First-principles data

## orthorhombic perovskite GeMgO3, ε_biax = -0.5% in the (001) plane
HSE06@PBE results
computed smallest direct gap: 4.764 eV
expt.: unstrained GeMgO3 (Pbca): optical gap = 5.68 eV (polycrystal, 295 K, diffuse reflectance)

## Al2CoRh (P4/mmm), -0.75% [100] uniaxial strain
RPBE results
computed band gap: 0.00 eV